Task: estimate the PET-OMAD-S (machine-learned potential) result for orthorhombic CaAg (Cmcm, No. 63).
Answer: volume per atom 26 Å³ per atom
When CaAg (Cmcm) is measured, the volume is 27.22 Å³/atom (diffraction).

Task: estimate the DFT (PBE) result for orthorhombic AuCuIn8 (C222, No. 21).
Answer: volume per atom 25 Å³ per atom

Task: estimate the SevenNet-0 (machine-learned potential) result for monoclinic Sc2GeSiO7 (Cm, No. 8).
Answer: volume per atom 12 Å³ per atom

Task: estimate the DFT (PBE) result for InGa4As3Sb2 (Imm2).
Answer: volume per atom 27 Å³ per atom

Q: What does PET-OMAD-S (machine-learned potential) give for tetragonal TaTe4 (P4/mcc, No. 124)?
A: The volume per atom is 29 Å³ per atom.
In the lab, TaTe4 (P4cc) shows a volume of 28.89 Å³/atom (diffraction).

Q: What does DFT (PBE) give for YZrCo6B4 (P6/mmm)?
A: The volume per atom is 11 Å³ per atom.

Task: estimate the DFT (LDA) result for monoclinic In16Se5S7 (Pm, No. 6).
Answer: volume per atom 25 Å³ per atom

Task: estimate the DFT (PBE) result for hexagonal TaSiC2 (P63mc, No. 186).
Answer: volume per atom 12 Å³ per atom

Q: What does DFT (PBEsol) give for HfSn2GeO8 (Pmmm)?
A: The volume per atom is 12 Å³ per atom.

Q: What does EAM (force field) give for cubic Pd (Fd-3m, No. 227)?
A: The volume per atom is 16 Å³ per atom.
As measured, Pd (Fm-3m) has a volume of 14.75 Å³/atom (diffraction).

Task: estimate the DFT (PBEsol) result for monoclinic BaMoAsPO8 (Cm, No. 8).
Answer: volume per atom 15 Å³ per atom

Task: estimate the rigid-ion Morse (force field) result for tetragonal BaCaCu4O4 (I-4m2, No. 119) (remark: doubtful: it relaxed to a cell whose proportions differ from the given one's by over 8%).
Answer: volume per atom 14 Å³ per atom

Task: estimate the CHGNet 0.3.0 (machine-learned potential) result for Hf3WO8 (P1).
Answer: volume per atom 12 Å³ per atom

Task: estimate the DFT (r2SCAN) result for orthorhombic MgGeCSe (Pmm2, No. 25).
Answer: volume per atom 18 Å³ per atom

Q: What does SevenNet-l3i5 (machine-learned potential) give for hexagonal Ta9Co2S6 (P-62m, No. 189)?
A: The volume per atom is 18 Å³ per atom.

Q: What does DFT (PBEsol) give for Mg2Cd2SnSiO8 (Imm2)?
A: The volume per atom is 12 Å³ per atom.